DFT results

PET-OMat-S+D3(BJ) (machine-learned potential) run on wurtzite indium monophosphide finished: isotropic shear modulus μ (Hill approximation) = 31.23 GPa, VRH Young's modulus = 80.51 GPa, elastic stiffness c11 = 107.9 GPa, elastic stiffness c12 = 47.83 GPa, elastic stiffness c13 = 33.20 GPa, elastic stiffness c33 = 128.2 GPa [lab value: InP (F-43m): shear modulus 34 GPa, Young's modulus 95 GPa (polycrystal)]
AM05 run on trigonal PdNi₄Cu₄In₃ (space group P3m1, No. 156) finished: theoretical energy gap = 0.00 eV
r2SCAN run on hexagonal NaGaAsH (space group P6₃mc, No. 186) finished: directional harmonic mean hole mass ⟨1/mh*⟩⁻¹ = 0.223 m₀, isotropic shear modulus μ (Hill approximation) = 27.49 GPa, VRH Young's modulus = 66.74 GPa, elastic stiffness c11 = 107.9 GPa, elastic stiffness c12 = 30.02 GPa
r2SCAN run on tetragonal PbGeS₂ (space group P4/mmm, No. 123) finished: isotropic shear modulus μ (Hill approximation) = 38.11 GPa, VRH Young's modulus = 94.89 GPa, elastic stiffness c11 = 109.9 GPa, elastic stiffness c12 = 60.80 GPa, elastic stiffness c13 = 15.08 GPa, elastic stiffness c33 = 156.5 GPa
DD-r2SCANH run on tetragonal GdAgOS (space group P4/nmm, No. 129) finished: highest spin magnetic moment among all atomic sites = 6.938 Bohr magnetons
AM05 run on trigonal Co₂AgCuAl₆ (space group P3m1, No. 156), at 6 GPa finished: mean atomic volume = 14.0 Å³ per atom
PET-OMat-S (machine-learned potential) run on tetragonal MnAuPd (space group I4mm, No. 107) (remark: not the ground state; without LO-TO splitting) finished: top zone-centre optical mode = 186 cm-1
PBEsol+DMFT run on CoTi2S4 (space group C2/m), at 2 GPa finished: maximum dynamically screened moment of a d shell in the paramagnetic state = 0.803 Bohr magnetons, largest instantaneous d-shell magnetic moment = 1.551 Bohr magnetons, quasiparticle mass renormalization = 2.102
PET-OMat-S (machine-learned potential) run on tetragonal W₂MnPtNi₂ (space group P4mm, No. 99) (remark: not the ground state) finished: bulk modulus = 66 GPa
MS0 run on rock-salt uranium monoantimonide finished: mean atomic volume = 28.3 Å³ per atom [lab value: volume 29.45 Å³/atom (diffraction)]
SCAN0 run on tetragonal Li₂SrAsP (space group I4mm, No. 107) finished: theoretical min. direct gap = 2.164 eV
optPBE-vdW run on rhombohedral Ti₃NbC₂N₂ (space group R3̄m, No. 166) finished: theoretical energy gap = 0.00 eV
PBEsol run on cotunnite-type calcium dihydride finished: theoretical energy gap = 2.80 eV
LDA run on MnPSiO (space group Pmc21) finished: DOS within ~0.2 eV of EF = 0.360 states/eV per atom, spin polarisation of the electronic states near the Fermi level = -37.98 %, highest spin magnetic moment among all atomic sites = 3.369 Bohr magnetons
PBEsol run on NiMn2S4 (space group C2/m) (remark: not the ground state) finished: mean atomic volume = 13.3 Å³ per atom
PBEsol run on GdNi4Ga2Al (space group R-3m) finished: mass density = 8.223 g/cm3, average nearest-neighbor distance = 2.436 Å, cell parameter a = 4.017 Å, unit-cell parameter c = 24.20 Å, average distance from the Gd site to its 14 nearest neighbors = 3.079 Å